First-principles data

Compound & Space group & System & Method & Remark & Result & experimental value \\
\hline
Mg$_{6}$TiO$_{8}$ & Fm$\bar{3}$m & under uniaxial strain of +1% in the [001] direction & rigid-ion Morse (force field) & - & lowest optical phonon at the zone centre (negative if imaginary) 153.5 cm⁻¹ & - \\
C$_{4}$H$_{21}$NO$_{6}$ & P2$_{1}$/m & P = 0.5 GPa & rVV10 & doubtful: two programs disagree under rVV10 & volume 8 Å³/atom & C4H21NO6 (P21/m) at ambient pressure: volume 8.44 Å³/atom (190 K, diffraction) \\
Pu$_{4}$BiP$_{3}$ & Pm$\bar{3}$m & - & PET-OMat-S (machine-learned potential) & - & volume 25 Å³/atom & - \\
Cu$_{4}$SnSb & P4mm & - & OFR2 & - & density of states within about 0.2 eV of the Fermi level 0.291 states/eV per atom & - \\
Sr$_{2}$Mn$_{4}$Si$_{3}$Ge & Amm2 & P = 4 GPa & HSE06 & - & density of states within about 0.2 eV of the Fermi level 0.391 states/eV per atom; spin polarisation near the Fermi level 3.66 %; largest spin moment on one atom 3.553 μB & - \\
Hg3SnS4 & Pm-3m & - & r2SCAN & - & formation energy -0.2 eV/atom & - \\
GeP & P-3m1 & - & rev-vdW-DF2 & - & elastic constant C44 31.68 GPa; Poisson's ratio (Hill average) 0.203 & - \\
LuWF6 & Fm-3m & - & PBEsol & without LO-TO splitting & highest zone-center phonon 631 cm-1 & - \\
Au$_{2}$InBi$_{2}$ & P2$_{1}$/m & +1.6% biaxial strain parallel to (100) & SevenNet-0 (machine-learned potential) & doubtful: it relaxed to a cell whose proportions differ from the given one's by over 8% & energy relative to the unstrained cell 1.356 meV/atom; mean in-plane stress, positive in tension 0.485 GPa & - \\
NiFe$_{3}$O$_{6}$ & Cmmm & under uniaxial strain of -4.5% in the [001] direction & PBEsol & doubtful & energy relative to the unstrained cell 16.58 meV/atom; uniaxial stress, positive in tension -12.80 GPa & - \\
PdIn & Pm-3m & +2.4% biaxial strain in the (110) plane & PET-OMat-S (machine-learned potential) & - & energy relative to the unstrained cell 8.806 meV/atom; mean in-plane stress, positive in tension 3.052 GPa & - \\
C$_{14}$H$_{8}$Se$_{2}$ & Pbca & - & r2SCAN+rVV10 & - & hole mass (harmonic mean over directions) 1.491 m_e & - \\
Sr$_{2}$IrPtGa$_{4}$ & Amm2 & +1.5% (001) biaxial strain, out-of-plane dimension fixed & LDA & - & density of states within about 0.2 eV of the Fermi level 0.442 states/eV per atom & - \\
K$_{2}$BrI & P4/mmm & - & r2SCAN & - & theoretical band gap 4.7 eV & - \\
α-Mg$_{2}$C$_{3}$ & - & - & mTASK & - & electron effective mass 0.47 m_e & - \\
Bi2TlS4Cl & C2/m & at 1.5 GPa & SCAN0 & - & theoretical smallest direct gap 2.903 eV & - \\